DFT results

compound & space group & system & experimental value & theory & remark & result \\
\hline
intermetallic Nb4TiMo & P-3m1, trigonal & - & - & MACE-MPA-0 (machine-learned potential) & - & lowest optical phonon at the zone centre (negative if imaginary) 131.8 cm⁻¹ \\
cesium silver bromide Cs3AgBr4 & Pm-3m, cubic & - & - & LDA & doubtful: the cell and its end members may not have kept one structure & energy of mixing from AgBr and CsBr in the Fm-3m structure 204.5 meV/atom \\
intermetallic Ca2Rh3Zn & R-3m, rhombohedral & - & - & PET-MAD-S 1.6 (machine-learned potential) & - & shear modulus (Hill average) 48.31 GPa; Young's modulus (Hill average) 127.6 GPa; elastic constant C11 194.0 GPa; elastic constant C12 88.94 GPa; elastic constant C13 74.23 GPa; elastic constant C33 205.2 GPa \\
SrCaSb & I4/mmm & at 6 GPa & - & MACE-MPA-0+D3(BJ) (machine-learned potential) & - & lowest optical phonon at the zone centre (negative if imaginary) 65.77 cm⁻¹ \\
cadmium mercury zinc telluride CdHg2ZnTe4 & P-4m2, tetragonal & -2% (110) biaxial strain & - & r2SCAN+rVV10+SOC & - & volume 32.3 Å³ per atom \\
intermetallic WPd4 & I4/mmm, tetragonal & - & - & PBEsol+DMFT & - & largest lasting moment of a d shell in the paramagnet 0.037 μB; largest instantaneous moment of a d shell 0.791 μB; mass enhancement of the quasiparticles 1.055 \\
Cu3TaS3Te & R3m & - & - & PET-MAD-S 1.6 (machine-learned potential) & - & elastic constant C44 31.82 GPa; Poisson's ratio (Hill average) 0.244; longitudinal speed of sound in a polycrystal 3.605 km/s; transverse speed of sound in a polycrystal 2.096 km/s; elastic Debye temperature 247.0 K \\
thallium yttrium sulfide TlYS2 & R3m, rhombohedral & with the lattice vectors of CsYS2 & - & HSE06 & - & theoretical smallest direct gap 3.418 eV \\
AlGeSi6 & R3 & - & - & PBEsol & - & volume 18.7 Å³ per atom \\
K3SSc3Se2Te3 & Cm, monoclinic & uniaxial [100] strain of +1.6% & - & PBEsol & without LO-TO splitting & highest zone-center phonon 268 cm⁻¹ \\
As2Ca2PSr & Amm2, orthorhombic & - & - & PBEsol & - & longitudinal speed of sound in a polycrystal 4.931 km/s; transverse speed of sound in a polycrystal 2.839 km/s; elastic Debye temperature 316.1 K \\
Ruddlesden-Popper Ba2ZrO4 & I4/mmm & +2% uniaxial strain along [100], other dimensions held & - & GLLB-SC & - & theoretical band gap 5.85 eV \\
AgCNO & Cmcm, orthorhombic & -2% (100) biaxial strain & unstrained AgCNO (Cmcm): optical gap 4.0 eV (optical) & GLLB-SC & - & theoretical band gap 3.69 eV \\
BaCdOSe & P6_3mc, hexagonal & - & - & r²SCAN & without LO-TO splitting & highest zone-center phonon 512 cm⁻¹ \\
rubidium lead zinc fluoride Rb2PbZnF6 & Fm-3m, cubic & - & - & vdW-DF & without LO-TO splitting & highest zone-center phonon 455 cm⁻¹ \\
Cu2InBS4 & I-4 & - & - & HSE06 & - & volume 17.7 Å³ per atom \\
CdCu2SiTe4 & I-42m, tetragonal & with the lattice vectors of Cu2ZnSiTe4 & - & r²SCAN & - & mean distance to the nearest neighbour 2.556 Å; mean distance from the Cd site to its 4 nearest neighbours 2.783 Å \\
SnSi5C6 & P3m1 & - & - & PBEsol & - & transverse speed of sound in a polycrystal 6.174 km/s; elastic Debye temperature 906.1 K \\
zirconium platinum germanide ZrPtGe & F-43m, cubic & - & - & r²SCAN & - & electron effective mass 1.10 electron masses \\
Ru2Ga3 & I4/mmm & - & - & HISS & - & density of states within about 0.2 eV of the Fermi level 0.229 states/eV per atom \\
hexagonal FH4N & - & under an applied pressure of 9 GPa & FH4N (P63mc) at ambient pressure: highest zone-centre phonon 2876 cm⁻¹ (powder, Raman spectroscopy) & PBEsol & without LO-TO splitting & highest zone-center phonon 3204 cm⁻¹ \\
ScZn2 & P6/mmm & - & - & OFR2 & doubtful: it includes the strain energy of another functional's geometry & formation energy -0.39 eV per atom \\
MoO3-II & P21/m & +4.5% biaxial strain in the (001) plane, other dimensions held & unstrained MoO3 (Pnma): band gap 2.8 eV (powder, diffuse reflectance) & HSE06 & - & theoretical band gap 3.77 eV \\
GaAl2PAs2 & Immm & - & - & HSE06 & - & formation energy -0.21 eV per atom \\